Simulation summary

At the r2SCAN meta-GGA level, cubic barium zirconate (Pm-3m, no. 221) (remark: doubtful: two programs disagree under PBEsol) shows a bulk modulus of 164 GPa.

According to r²SCAN+rVV10, ordered Sn₀.₅Ge₀.₂₅Si₀.₂₅ (P-4m2, no. 115) has a bulk modulus of 62 GPa.

At the GFN1-xTB (tight binding) level, PbGeSi₁₄ (P-42m, no. 111) shows a bulk modulus of 77 GPa.

At the SevenNet-l3i5 (machine-learned potential) level, rock-salt indium antimonide shows a bulk modulus of 49 GPa. Measurements on InSb (zincblende, F-43m) find a bulk modulus of 47 GPa.

According to PBE+D3(BJ), ordered GaSe₀.₇₅S₀.₂₅ (Pm, no. 6) has a bulk modulus of 32 GPa.

According to MACE-MPA-0 (machine-learned potential), Sc2InAlO6 (R3) has a bulk modulus of 173 GPa.

At the PET-OMAD-S+D3(BJ) (machine-learned potential) level, GeHf₅N₈ (Pm, no. 6) shows a bulk modulus of 145 GPa.

At the EAM (force field) level, PdFe (R-3m, no. 166) (remark: not the ground state) shows a bulk modulus of 157 GPa.

At the SevenNet-0 (machine-learned potential) level, Zr6PtGa2 (P-62m) shows a bulk modulus of 101 GPa.

According to RPBE, ScRu (Pm-3m, no. 221) (on the lattice of ScPt) has a bulk modulus of 92 GPa.

According to MACE-MPA-0 (machine-learned potential), CuGe3Se3Te (P4/mmm) has a bulk modulus of 60 GPa.

According to AM05, 2H-gallium antimonide has a bulk modulus of 50 GPa. When GaSb (F-43m) is measured, the bulk modulus is 56.5 GPa.

At the DFT (PBE) level, L12 PdCu₃ shows a bulk modulus of 146 GPa.

According to PET-OMAD-S (machine-learned potential), anti-NiAs-type niobium nitride has a bulk modulus of 294 GPa. In experiments on NbN (hexagonal epsilon-NbN, P63/mmc), the bulk modulus is 373.3 GPa (ceramic, 300 K, ultrasonic interferometry).

According to DFT (PBEsol), double perovskite Cs2AgInF6 (Fm-3m) has a bulk modulus of 48 GPa.

At the MACE-MPA-0+D3(BJ) (machine-learned potential) level, YGaO₃ (P3m1, no. 156) shows a bulk modulus of 97 GPa.